compound & symmetry & system & measured & method & remark & result \\
\hline
InS & Pnnm & +1.5% uniaxial strain along [100] & unstrained InS (Pnnm): volume 23.29 Å³/atom (diffraction) & DFT-HSE06 & - & cell volume per atom 25.7 Å³/atom \\
Mg2Hg2ZnTe5 & R3m & R3m order with 12% unlike pairs & - & OFR2 & - & electron band mass 0.05 m₀ \\
Ir2PtCu & P4/mmm & - & - & r2SCAN+rVV10 & - & calculated band gap E_g 0.00 eV \\
Ti2VSnSe8 & P3m1 & on the lattice of W2VSnSe8 & - & TM & - & DOS near E_F (about ±0.4 eV) 0.392 states/eV per atom; spin polarisation of the electronic states near the Fermi level 34.69 %; maximum local spin moment 1.222 μ_B \\
B5P2AsSb2 & P1 & P1 order with 44% unlike pairs & - & MACE-MPA-0 (machine-learned potential) & - & ΔE vs. C2 order 3.471 meV/atom \\
Pb2SnSiP4 & I-4 & - & - & DFT (LDA) & doubtful: it relaxed to a cell whose proportions differ from the given one's by over 8% & hole effective mass (harmonic mean over directions) 0.560 m₀; c11 121.5 GPa; c12 65.14 GPa; c13 41.10 GPa; c33 42.93 GPa \\
tetragonal perovskite KNbO3 & - & +1.8% shear strain between [110] and [001] & - & DFT-HSE06 & doubtful & hole effective mass (harmonic mean over directions) 1.422 m₀ \\
Ta2SnS4Se2 & P3m1 & - & - & BEEF-vdW & - & DOS near E_F (about ±0.2 eV) 0.798 states/eV per atom \\
Sc2MnCo3 & P-3m1 & on the lattice of Sc2MnRh3 & - & DFT-r2SCAN & - & net magnetic moment μ 0.87 μB per atom \\
Ti3SnC & Pm-3m & on the lattice of Ti3AlC & - & DFT-r2SCAN & - & average nearest-neighbour interatomic distance 2.256 angstrom; mean bond length between the Sn site and its 12 nearest neighbours 2.947 angstrom \\
Cr3Co & Pm-3n & - & - & MS-PBEl & - & DOS near E_F (about ±0.2 eV) 1.018 states/eV per atom; spin polarisation of the electronic states near the Fermi level -3.98 %; maximum local spin moment 1.209 μ_B \\
In3Ga4AlP8 & Pm & +6.75% shear strain between [100] and [010] & - & PET-OMAD-S (machine-learned potential) & - & ΔE vs. the undeformed cell 7.656 meV/atom; σ_shear 1.651 GPa \\
La2NiPtO6 & C2/m & spins parallel & - & DFT-PBEsol & - & cell length a 9.635 angstrom; lattice constant b 5.445 angstrom; unit-cell edge length c 5.657 angstrom; ρ 8.613 g/cm3; average nearest-neighbour interatomic distance 2.081 angstrom \\
In8O8Te3S & P4/mmm & - & - & DFT-HSE06 & - & calculated band gap E_g 0.00 eV \\
YCrO3 & Pnma & +1.6% uniaxial strain along [100], other dimensions held & YCrO3 (Pnma): ordered moment 2.45 μB (for Cr, at 12 K, by neutron diffraction, on a powder) & DFT-HSE06 & not the ground state & maximum local spin moment 2.847 μ_B \\
Hf3TaSn2 & P-3m1 & - & - & revTPSS & doubtful: it includes the strain energy of another functional's geometry & E_f -0.32 eV per atom \\
Pt2CuZn & Pmmm & - & - & DFT-HSE06 & doubtful: it includes the strain energy of another functional's geometry & E_f -0.47 eV per atom \\
Mn & P63/mmc & at 5 GPa & Mn (phase not stated) at ambient pressure: band gap 0 eV (a metal, no gap) & DFT (LDA) & - & calculated band gap E_g 0.00 eV \\
NiAs-type MoN & P63/mmc & +1.8% shear strain between [11-20] and [1-100] & unstrained MoN (P63mc): band gap 0 eV (a metal, no gap) & DFT-PBEsol & - & calculated band gap E_g 0.00 eV \\
dhcp Pd & - & - & Pd (Fm-3m): shear modulus 44.1 GPa (polycrystal, 293 K); Pd (fcc, Fm-3m): Young's modulus 121 GPa (293 K, dynamic) & PET-MAD-S 1.6 (machine-learned potential) & - & Voigt–Reuss–Hill shear modulus 39.94 GPa; Hill Young's modulus E_H 111.2 GPa; c11 231.6 GPa; c12 160.6 GPa; c13 124.8 GPa; c33 258.3 GPa \\
NaSn2Te3 & Immm & - & - & DFT-PBEsol & - & DOS near E_F (about ±0.2 eV) 0.426 states/eV per atom \\
ZnWSe4 & P2/c & - & - & DFT-PBEsol & - & softest optical mode frequency at q = 0 (negative if unstable) 18.35 cm-1 \\
TaNb4VC3 & Cm & - & - & DFT-r2SCAN & - & cell length a 15.94 angstrom; lattice constant b 3.113 angstrom; unit-cell edge length c 4.911 angstrom; ρ 8.718 g/cm3; average nearest-neighbour interatomic distance 2.136 angstrom; interaxial angle β in the conventional cell 91.64 ° \\
CaPt2Al & P4/mmm & - & - & SevenNet-l3i5 (machine-learned potential) & - & softest optical mode frequency at q = 0 (negative if unstable) 73.13 cm-1 \\